{"compound": "triclinic CuVF6", "space_group": "#2", "method": "r2SCAN+U", "density [g/cm³]": 3.91, "energy above competing phases [meV/atom]": -25}
{"compound": "tetragonal BaNiRuSb2", "space_group": "#129", "method": "DFT-r2SCAN", "net magnetic moment [μB per atom]": 0.00}
{"compound": "tetragonal Li3MgCd2P3", "space_group": "#119", "method": "DFT-HSE06", "theoretical least direct gap [eV]": 1.96}
{"compound": "V7O6F2", "space_group": "R-3m", "method": "r2SCAN+U+rVV10", "formation energy [eV per atom]": -2.29}
{"compound": "monoclinic NiFe3O6", "space_group": "#4", "method": "r2SCAN+U", "density [g/cm³]": 5.37, "energy above competing phases [meV/atom]": 64}
{"compound": "monoclinic Tl3MoCl5", "space_group": "#5", "method": "DFT-r2SCAN", "largest atomic moment [μB]": 0.85, "magnetisation [T]": 0.00, "lead of parallel spins over the best other order [meV per magnetic atom]": -50}
{"compound": "tetragonal RbClO4", "space_group": "#121", "method": "rev-vdW-DF2", "volume [Å³ per atom]": 19.2, "experimental value": "RbClO4 (Pnma): volume = 16.82 Å³/atom (diffraction)"}
{"compound": "cubic ThFe4P12", "space_group": "#204", "method": "DFT-PBE", "density [g/cm³]": 5.77, "energy above competing phases [meV/atom]": -63, "cohesive energy [eV/atom]": 4.67}
{"compound": "orthorhombic NaMnP", "space_group": "#62", "method": "r2SCAN linear response", "magnon bandwidth by linear response [meV]": 99, "Curie-Weiss temperature by linear response [K]": -1799}
{"compound": "BC8 Sn", "method": "DFT-r2SCAN", "net magnetic moment [μB per atom]": 0.00}
{"compound": "monoclinic BiScSe3", "space_group": "#11", "system": "no spin", "method": "r2SCAN+rVV10", "shear modulus [GPa]": 20.6, "Young's modulus [GPa]": 51.5}
{"compound": "Ta3B8", "space_group": "Fmmm", "method": "DFT-r2SCAN", "shear modulus [GPa]": 242, "Young's modulus [GPa]": 564}